First-principles data

Compound; Space group; System; Functional; Remark; Result; experimental value
ScOs2; Fd-3m; lattice parameters set to NpOs2 values; GGA-PBEsol; -; Poisson's ratio (Voigt–Reuss–Hill average) 0.412; -
Cs2RbCrF6; Fm-3m; -; LDA+U; -; "Poisson's ratio (Voigt–Reuss–Hill average) 0.326; polycrystalline longitudinal sound velocity 3.917 km/s; transverse sound velocity v_t of the polycrystalline aggregate 1.990 km/s; Θ_D (elastic) 254.4 K"; -
LiTiRhPb; F-43m; lattice parameters set to LiZrRhPb values; GGA-PBEsol; -; "Poisson's ratio (Voigt–Reuss–Hill average) 0.335; polycrystalline longitudinal sound velocity 3.847 km/s; transverse sound velocity v_t of the polycrystalline aggregate 1.917 km/s; Θ_D (elastic) 248.8 K"; -
MoIrCu4; F-43m; -; r²SCAN; -; "Poisson's ratio (Voigt–Reuss–Hill average) 0.325; polycrystalline longitudinal sound velocity 5.420 km/s; transverse sound velocity v_t of the polycrystalline aggregate 2.762 km/s; Θ_D (elastic) 399.0 K"; -
V6SnPb; Pm-3; on the lattice of V6AlSn; r²SCAN; -; Poisson's ratio (Voigt–Reuss–Hill average) 0.435; -
LaIr2; Fd-3m; -; r²SCAN; -; "Poisson's ratio (Voigt–Reuss–Hill average) 0.338; polycrystalline longitudinal sound velocity 4.289 km/s; transverse sound velocity v_t of the polycrystalline aggregate 2.121 km/s; Θ_D (elastic) 265.3 K"; -
CaIn2O4; Fd-3m; -; r²SCAN; -; "Poisson's ratio (Voigt–Reuss–Hill average) 0.365; polycrystalline longitudinal sound velocity 5.871 km/s; transverse sound velocity v_t of the polycrystalline aggregate 2.703 km/s; Θ_D (elastic) 372.9 K"; -
Mn3PbGe2; P6/mmm; -; DFT-LDA; -; "Poisson's ratio (Voigt–Reuss–Hill average) 0.252; polycrystalline longitudinal sound velocity 5.344 km/s; transverse sound velocity v_t of the polycrystalline aggregate 3.078 km/s; Θ_D (elastic) 410.4 K"; -
La6InSe8; Fm-3m; -; r²SCAN; -; "Poisson's ratio (Voigt–Reuss–Hill average) 0.309; polycrystalline longitudinal sound velocity 4.040 km/s; transverse sound velocity v_t of the polycrystalline aggregate 2.126 km/s; Θ_D (elastic) 227.4 K"; -
BaBiO3; Pm-3m; -; HSE12; -; "Poisson's ratio (Voigt–Reuss–Hill average) 0.277; polycrystalline longitudinal sound velocity 5.223 km/s; transverse sound velocity v_t of the polycrystalline aggregate 2.899 km/s; Θ_D (elastic) 378.2 K"; -
Mo3Pd; Pm-3n; -; GGA-PBEsol; -; "Poisson's ratio (Voigt–Reuss–Hill average) 0.352; polycrystalline longitudinal sound velocity 5.981 km/s; transverse sound velocity v_t of the polycrystalline aggregate 2.860 km/s; Θ_D (elastic) 387.4 K"; -
vacancy-ordered double perovskite Rb2SnCl6; Fm-3m; -; GGA-PBEsol; -; "Poisson's ratio (Voigt–Reuss–Hill average) 0.272; polycrystalline longitudinal sound velocity 2.671 km/s; transverse sound velocity v_t of the polycrystalline aggregate 1.494 km/s; Θ_D (elastic) 162.4 K"; -
CaCe2O4; Fd-3m; -; GGA-PBEsol; -; "Poisson's ratio (Voigt–Reuss–Hill average) 0.350; polycrystalline longitudinal sound velocity 5.161 km/s; transverse sound velocity v_t of the polycrystalline aggregate 2.478 km/s; Θ_D (elastic) 321.4 K"; -
NbN; Fm-3m; -; HSE; -; "Poisson's ratio (Voigt–Reuss–Hill average) 0.316; polycrystalline longitudinal sound velocity 7.987 km/s; transverse sound velocity v_t of the polycrystalline aggregate 4.141 km/s; Θ_D (elastic) 630.1 K"; "Poisson's ratio = 0.26 (sound velocity), Debye temperature = 363 K (calorimetric, heat capacity); NbN (hexagonal epsilon-NbN, P63/mmc): longitudinal speed of sound = 8.77 km/s (ceramic, 300 K, ultrasonic interferometry), transverse speed of sound = 4.91 km/s (ceramic, 300 K, ultrasonic interferometry)"
ZrSc3N4; Pm-3m; -; GGA-PBEsol; -; "Poisson's ratio (Voigt–Reuss–Hill average) 0.195; polycrystalline longitudinal sound velocity 9.499 km/s; transverse sound velocity v_t of the polycrystalline aggregate 5.845 km/s; Θ_D (elastic) 855.4 K"; -
AgCu7; Fm-3m; -; r²SCAN; -; "Poisson's ratio (Voigt–Reuss–Hill average) 0.331; polycrystalline longitudinal sound velocity 4.944 km/s; transverse sound velocity v_t of the polycrystalline aggregate 2.486 km/s; Θ_D (elastic) 359.8 K"; -
NaBaCdBi; F-43m; -; GGA-PBEsol; -; "Poisson's ratio (Voigt–Reuss–Hill average) 0.311; polycrystalline longitudinal sound velocity 2.596 km/s; transverse sound velocity v_t of the polycrystalline aggregate 1.358 km/s; Θ_D (elastic) 141.7 K"; -
W3Ge; Pm-3n; -; r²SCAN; -; "Poisson's ratio (Voigt–Reuss–Hill average) 0.296; polycrystalline longitudinal sound velocity 5.233 km/s; transverse sound velocity v_t of the polycrystalline aggregate 2.819 km/s; Θ_D (elastic) 377.1 K"; -
BaPtZn3; Pm-3m; -; SG4; -; Poisson's ratio (Voigt–Reuss–Hill average) 0.338; -
half-Heusler ZrNiSn; F-43m; -; BLYP; -; "Poisson's ratio (Voigt–Reuss–Hill average) 0.260; polycrystalline longitudinal sound velocity 5.190 km/s; transverse sound velocity v_t of the polycrystalline aggregate 2.957 km/s; Θ_D (elastic) 359.3 K"; Poisson's ratio = 0.262 (half-Heusler, polycrystal, PECS sintered), Debye temperature = 398 K (from elastic constants, speeds of sound)
Sr3CdO4; Pm-3m; -; PBEsol+U; -; "Poisson's ratio (Voigt–Reuss–Hill average) 0.255; polycrystalline longitudinal sound velocity 5.592 km/s; transverse sound velocity v_t of the polycrystalline aggregate 3.206 km/s; Θ_D (elastic) 422.1 K"; -
HfMnIrGe; F-43m; -; HSE; -; "Poisson's ratio (Voigt–Reuss–Hill average) 0.288; polycrystalline longitudinal sound velocity 5.088 km/s; transverse sound velocity v_t of the polycrystalline aggregate 2.775 km/s; Θ_D (elastic) 376.7 K"; -
MgZr3N; Pm-3m; -; vdW-DF-cx; -; "Poisson's ratio (Voigt–Reuss–Hill average) 0.272; polycrystalline longitudinal sound velocity 6.361 km/s; transverse sound velocity v_t of the polycrystalline aggregate 3.561 km/s; Θ_D (elastic) 448.3 K"; -
La6LuSe8; Fm-3m; -; HSE; -; "Poisson's ratio (Voigt–Reuss–Hill average) 0.266; polycrystalline longitudinal sound velocity 4.260 km/s; transverse sound velocity v_t of the polycrystalline aggregate 2.407 km/s; Θ_D (elastic) 258.2 K"; -
VGe; P213; -; r²SCAN; -; "Poisson's ratio (Voigt–Reuss–Hill average) 0.297; polycrystalline longitudinal sound velocity 6.147 km/s; transverse sound velocity v_t of the polycrystalline aggregate 3.301 km/s; Θ_D (elastic) 453.2 K"; -
Hf3Pt; Pm-3n; -; r²SCAN; -; "Poisson's ratio (Voigt–Reuss–Hill average) 0.393; polycrystalline longitudinal sound velocity 3.578 km/s; transverse sound velocity v_t of the polycrystalline aggregate 1.501 km/s; Θ_D (elastic) 187.9 K"; -
HfPd4Zn; F-43m; -; GGA-PBEsol; -; "Poisson's ratio (Voigt–Reuss–Hill average) 0.347; polycrystalline longitudinal sound velocity 4.717 km/s; transverse sound velocity v_t of the polycrystalline aggregate 2.282 km/s; Θ_D (elastic) 303.4 K"; -
α-Li2O; -; -; optB88-vdW; -; "Poisson's ratio (Voigt–Reuss–Hill average) 0.166; polycrystalline longitudinal sound velocity 9.377 km/s; transverse sound velocity v_t of the polycrystalline aggregate 5.933 km/s; Θ_D (elastic) 963.0 K"; -
Sn3CdS4; Pm-3m; -; DFT-LDA; -; "Poisson's ratio (Voigt–Reuss–Hill average) 0.295; polycrystalline longitudinal sound velocity 4.470 km/s; transverse sound velocity v_t of the polycrystalline aggregate 2.411 km/s; Θ_D (elastic) 285.3 K"; -
rock-salt ScP; -; -; GAM; -; "Poisson's ratio (Voigt–Reuss–Hill average) 0.227; polycrystalline longitudinal sound velocity 7.136 km/s; transverse sound velocity v_t of the polycrystalline aggregate 4.243 km/s; Θ_D (elastic) 528.9 K"; -
EuNi4Sb2; P4_2/mnm; -; GGA-PBEsol; -; "Poisson's ratio (Voigt–Reuss–Hill average) 0.328; polycrystalline longitudinal sound velocity 4.496 km/s; transverse sound velocity v_t of the polycrystalline aggregate 2.275 km/s; Θ_D (elastic) 300.4 K"; -
SrO; P63/mmc; -; AM05; doubtful; "Poisson's ratio (Voigt–Reuss–Hill average) 0.339; polycrystalline longitudinal sound velocity 4.998 km/s"; "SrO (Fm-3m): longitudinal speed of sound = 5.761 km/s (240 K, Hill average of single-crystal elastic constants); SrO (cubic, Fm-3m): Poisson's ratio = 0.21 (polycrystal, 293 K)"